Computed values

## Cd₆Sr₃Sb₄P₂ (C2/m)
r2SCAN+rVV10 results
net magnetic moment μ: 0.00 Bohr magnetons per atom

## silver niobium oxide Ag₂Nb₄O₁₁ (Cmm2)
HSE results
calculated E_gap: 3.16 eV
expt.: Ag2Nb4O11 (R3c): band gap = 3.1 eV

## AlO(OH) (Pmn21)
r2SCAN, static, by perturbation theory results
static Kurtz–Perry effective NLO coefficient dKP: 0.49 pm/V
largest static nonlinear optical coefficient d for parallel polarisations: 0.83 pm/V

## CdNa₂SiO₄ (Pmn2₁)
r2SCAN, of the electrons alone, at long wavelengths results
refr. index: 1.668
birefringence Δn: 0.115

## rhombohedral CuI (R-3m)
optB86b-vdW results
net magnetic moment μ: 0.00 Bohr magnetons per atom

## TiK₂O₂S (C2/c)
HSE06, of the electrons alone, at long wavelengths results
birefringence Δn: 0.229
refr. index: 1.852

## cadmium diarsenide (I4₁22)
HSE results
net magnetic moment μ: 0.00 Bohr magnetons per atom

## yttrium zinc gallium oxide Y₂ZnGa₂O₇ (P6₃mc)
r²SCAN results
volume: 12.3 Å³ per atom

## sodium niobium telluride NaNbTe₂ (P6₃/mmc)
HSE results
calculated smallest direct gap: 1.18 eV

## cesium nickel arsenide Cs₂NiAs₂ (Cmcm)
r2SCAN+rVV10 results
remark: the magnetic order is undecided
net magnetic moment μ: 0.15 Bohr magnetons per atom

## Ba2TiO3(TeO3) (R3m)
HSE results
calculated smallest direct gap: 4.14 eV
density ρ: 5.94 g/cm³
E_hull (compound itself excluded from the hull): 114 meV per atom

## RbAlO2 (Fd-3m)
HSE results
calculated smallest direct gap: 5.09 eV

## Th2Sb2AsS (P4mm), pair: As S
PET-MAD, in a cluster expansion on structures that the potential relaxed and DFT didn't results
remark: not scaled to DFT
antisite fraction at 1000 K (MLIP cluster expansion scaled to DFT): 50 %
energy of ordering from an MLFF-trained cluster expansion scaled to density functional theory: -11 meV per atom

## Li₆NdB₃O₉ (P2₁/c)
r2SCAN, at 300 K with vibrations results
mean atomic volume at T = 300 K (r²SCAN, lattice vibrations included): 10.52 Å³ per atom

## B2 IrSc
GGA-PBEsol results
room-temperature resistivity: 3.2 μΩ-cm

## barium zinc silicide BaZn₂Si₂ (I4/mmm)
r²SCAN results
room-temperature resistivity: 23.4 μΩ-cm